First-principles data

When a neutral S vacancy in Zn₂CdMg₂S₅ (space group I-4m2) is calculated with HSE06 hybrid DFT, the vacancy-induced change in total magnetic moment is 0.00 μ_B. When the (311) C15 Rh₂Gd surface is calculated with r2SCAN meta-GGA, the surface formation energy is 1.9 J/m². Experimentally, SnO2 (P42/mnm) has an ionisation energy of 7.9 eV. We ran r2SCAN+U on the (110) surface of rutile SnO2 (space group P42/mnm) and found that its ionisation energy is 7.7 eV. When Sr2Pd6As (space group C2/m) is calculated with r2SCAN meta-GGA, the V/N is 19 Å³/atom. We ran r2SCAN meta-GGA on IrAl₃₅N₃₆ (space group P3m1) and found that its theoretical density is 3.61 g/cm³, its decomposition energy ΔE_d (compound minus competing phases) is 64 meV atom⁻¹ and its cohesive energy (E_coh) is 5.76 eV atom⁻¹. Measurements on Cs2S2 (Immm) find a density of 3.83 g/cm³. We ran r2SCAN+rVV10 on Cs₂S₂ (space group Immm) and found that its theoretical density is 3.30 g/cm³, its decomposition energy ΔE_d (compound minus competing phases) is 12 meV atom⁻¹ and its cohesive energy (E_coh) is 3.08 eV atom⁻¹. When TaNi5Cu2 (space group I4/mmm) is calculated with r2SCAN meta-GGA, the V/N is 11 Å³/atom. We ran HSE06 hybrid DFT on MnZn₈Mg₁₈O₂₇ (space group R-3m) and found that its computed VBM–CBM gap is 3.4 eV. When Zn substituting for Bi in Bi₄As₂Se₃ (space group P-3m1) is calculated with the study of a defect (r2SCAN+rVV10, against HSE06's band edges), the defect formation energy E_f (E_F at midgap, most favorable chemical potentials) is 0.96 eV and the defect formation energy at mid-gap on the lowest-energy site under the most favorable growth conditions is 0.96 eV. When AlKF₄ (space group P2₁/m) is calculated with r2SCAN+rVV10, the computed VBM–CBM gap is 8.0 eV. We ran r2SCAN meta-GGA on WTaNaO₆ (space group Imma) and found that its K_0 is 127 GPa. When Ga₆Ca₅O₁₄ (space group Cmc2₁) is calculated with r2SCAN meta-GGA, the theoretical density is 4.13 g/cm³, the decomposition energy ΔE_d (compound minus competing phases) is 2 meV atom⁻¹ and the cohesive energy (E_coh) is 5.28 eV atom⁻¹. We ran r2SCAN meta-GGA on HoNi5Ga7 (space group Imm2) and found that its V/N is 14 Å³/atom. When ScBaO₃ (space group Pm-3m) is calculated with r2SCAN meta-GGA, the formation energy is -3.0 eV atom⁻¹. We ran r2SCAN+rVV10 on SiSeS (space group P2₁/c) and found that its V/N is 25 Å³/atom. We ran HSEsol on Al₁₅Ag₁₆SbTe₈Se₂₄ (space group P1) and found that its formation energy is -0.6 eV atom⁻¹. We ran HSE06 hybrid DFT on LuSc2N3 (space group P-3m1) and found that its magnetic moment is 0.0 μ_B/atom. When the (10-11) AlCo₄Ge₃ surface (space group R3) is calculated with r2SCAN meta-GGA, the surface formation energy is 1.5 J/m². When the (001) Mn₁₃Ge₂ surface (space group P-1) is calculated with r2SCAN meta-GGA, the adsorption energy of the undissociated H₂O molecule with the r²SCAN meta-GGA is -0.73 eV. When the (210) surface of Zn8Te7S (space group F-43m) is calculated with r2SCAN meta-GGA, the surface formation energy is 0.6 J/m². When the (112) surface of ScAgAl5 (space group P4/mmm) is calculated with r2SCAN meta-GGA, the surface formation energy is 0.9 J/m². We ran r2SCAN+rVV10 on the (001) surface of VOCl (space group Pmmn) and found that its ionisation energy is 6.1 eV. We ran r2SCAN meta-GGA on Mg7Mn(O2)8 (space group R-3) and found that its rigidity modulus is 87 GPa and its elastic modulus is 216 GPa. When BiSbO₄ (space group Pnna) is calculated with r2SCAN meta-GGA, the theoretical density is 8.12 g/cm³ and the cohesive energy (E_coh) is 4.21 eV atom⁻¹. When Bi2Te2Se (R-3m) is measured, the band gap is 0.3 eV (n-type). We ran HSE06 hybrid DFT on tetradymite-type Bi₂Te₂Se and found that its computed VBM–CBM gap is 0.6 eV. Experiment gives InAs (F-43m) a surface energy of 0.43 J/m² (single crystal, (110) face, indentation). We ran r2SCAN meta-GGA on the (331) zinc-blende InAs surface and found that its surface formation energy is 0.8 J/m². We ran a hydrogen-like model (on r2SCAN+rVV10's band mass) on Hg on As's site in Ge2As2Se5 (space group P-3m1) (remark: a hydrogen-like estimate) and found that its acceptor charge transition level referenced to the VBM is 0.00 eV and its depth of the defect's deepest level from the nearer band edge is 0.00 eV. We ran r2SCAN meta-GGA on the (110) Ga₃Co₅ surface (space group Cmmm) and found that its surface formation energy is 1.9 J/m². Measurements on Rh3La (R-3m) find a volume of 18.06 Å³/atom (diffraction). We ran r2SCAN meta-GGA on Rh₃La (space group R-3m) and found that its V/N is 18 Å³/atom. We ran HSE06 hybrid DFT on Co₂Te₃O₈ (space group C2/c) and found that its computed VBM–CBM gap is 3.9 eV. When MgAg₂GeSe₄ (space group I-4) is calculated with r2SCAN meta-GGA, the V/N is 26 Å³/atom. We ran r2SCAN+rVV10 on NiSi₈As₈S₇ (space group P1) and found that its V/N is 22 Å³/atom.